First-principles data

Task: estimate the DFT (PBEsol) result for magnesium niobate [C2].
Answer: V/N 12 Å3/atom
In experiments on MgNb2O6 (Pbcn), the volume is 11.31 Å³/atom (diffraction).

Task: estimate the r2SCAN meta-GGA result for Mg3N2 [Ia-3].
Answer: V/N 12 Å3/atom

Q: What does BEEF-vdW give for La7Pd3 [P63mc]?
A: The V/N is 31 Å3/atom.

Task: estimate the r2SCAN meta-GGA result for YAlO3 [Ia-3].
Answer: V/N 12 Å3/atom
In experiments on YAlO3 (P63/mmc), the volume is 12.34 Å³/atom (diffraction).

Q: What does r2SCAN meta-GGA give for MgNiInRhO6 [R3]?
A: The V/N is 11 Å3/atom.

Task: estimate the r2SCANh result for IrO40SbSn14Ti4 [P-1].
Answer: V/N 12 Å3/atom

Q: What does r2SCAN+D4 give for ClFNb2O11Ta3 [P1]?
A: The V/N is 15 Å3/atom.

Task: estimate the r2SCAN meta-GGA result for AlCd15PTe31Zn16 [Cm].
Answer: V/N 31 Å3/atom

Task: estimate the r2SCANh result for Ca16O48TeTi15 [P1].
Answer: V/N 11 Å3/atom

Task: estimate the HSEsol result for In32PbS31Sn8 [R3].
Answer: V/N 27 Å3/atom

Task: estimate the r2SCAN+rVV10 result for MgIn2GeSb4 [I-42m].
Answer: V/N 33 Å3/atom

Task: estimate the DFT (PBEsol) result for GaHf [Cmcm].
Answer: V/N 18 Å3/atom
Experimentally, GaHf (Pbcm) has a volume of 18.35 Å³/atom (diffraction).

Task: estimate the r2SCAN meta-GGA result for Y6WO12 [R-3].
Answer: V/N 14 Å3/atom
Experimentally, it has a volume of 13.48 Å³/atom (diffraction).

Q: What does DFT (PBEsol) give for As5Ca2CsCu9 [P-6m2]?
A: The V/N is 18 Å3/atom.

Task: estimate the r2SCAN+rVV10 result for LuO3Pr perovskite.
Answer: V/N 14 Å3/atom

Task: estimate the r2SCAN meta-GGA result for H6LiRb2Sc [Fm-3m].
Answer: V/N 15 Å3/atom

Task: estimate the r2SCAN+rVV10 result for Ba2P [R-3m].
Answer: V/N 48 Å3/atom

Q: What does r2SCAN meta-GGA give for AuGeSc [F-43m]?
A: The V/N is 20 Å3/atom.
In experiments on AuGeSc (P63mc), the volume is 18.34 Å³/atom (diffraction).

Task: estimate the HSEsol result for Ag6Re2O8TeSe [P21].
Answer: V/N 19 Å3/atom

Task: estimate the r2SCAN meta-GGA result for barium yttrium tantalate [I4/m].
Answer: V/N 15 Å3/atom

Q: What does r2SCAN meta-GGA give for orthorhombic molybdenum digermanide?
A: The V/N is 16 Å3/atom.
In experiments on it, the volume is 15.65 Å³/atom (diffraction).

Task: estimate the r2SCAN+U result for magnesium pyrovanadate [C2/m].
Answer: V/N 12 Å3/atom
As measured, Mg2V2O7 (P-1) has a volume of 12.13 Å³/atom (diffraction).

Task: estimate the r2SCAN meta-GGA result for BiCaO6VZn [P2_1].
Answer: V/N 12 Å3/atom

Q: What does r2SCAN+rVV10 give for Mo2O35V2W8 [P1]?
A: The V/N is 13 Å3/atom.